First-principles data

crystal & symmetry & system & method & remark & result & observed \\
\hline
Zr2CuAs4 & P-4m2 & +1.5% biaxial strain in the (001) plane & DFT-r2SCAN & - & N(E) within ~0.2 eV of EF 0.217 states/eV per atom; ΔE vs. the undeformed cell 3.962 meV atom⁻¹; mean in-plane stress (negative in compression) 2.315 GPa & - \\
HfN6Ta5 & P-6m2 & in the unit cell of HfZr5N6 & DFT-r2SCAN & - & N(E) within ~0.4 eV of EF 0.283 states/eV per atom & - \\
Sr2CdSi & Amm2 & - & MS2 & - & volume per atom 31.6 A^3/atom & - \\
Fr4S5Se & Cm & - & DFT-PBEsol & - & volume per atom 34.9 A^3/atom & - \\
AgScZr2 & Pmm2 & - & optB88-vdW & doubtful: it includes the strain energy of another functional's geometry & formation energy from the elements -0.12 eV per atom & - \\
Hf3S6Se4Zr2 & P3m1 & pressurized to 0.5 GPa & r²SCAN+D3(BJ) & - & a-axis lattice constant 3.687 Å; lattice constant c 29.64 Å; ρ 5.835 g/cc; mean NN distance 2.588 Å; shortest Zr–X distance (X in the first shell) 2.551 Å; maximum first-shell bond length around zirconium 2.681 Å & - \\
AgScSe2 & P-3m1 & - & PET-OMAD-S (machine-learned potential) & - & volume per atom 20.8 A^3/atom & - \\
CaBiO2Cl & P21/m & - & DFT-r2SCAN & - & frequency of the lowest Γ-point optical mode (negative values denote imaginary frequencies) 70.56 cm^-1; mean clamped-ion dielectric constant 3.779; polarization-averaged long-wavelength refractive index 1.944 & - \\
MoN4Ru2Ti & P3m1 & - & DFT-r2SCAN & without LO-TO splitting & ω_max(Γ) 628 cm^-1 & - \\
InAlS2 & C2/m & - & DFT-HSE06 & - & formation energy from the elements -0.92 eV per atom & - \\
Pd2Si & P-62m & - & BEEF-vdW & - & volume per atom 14.6 A^3/atom & volume 13.94 Å³/atom (diffraction) \\
GeIn2S & R-3m & - & r²SCAN+SOC & - & N(E) within ~0.2 eV of EF 0.388 states/eV per atom; average vF 8.128 10⁵ m/s & - \\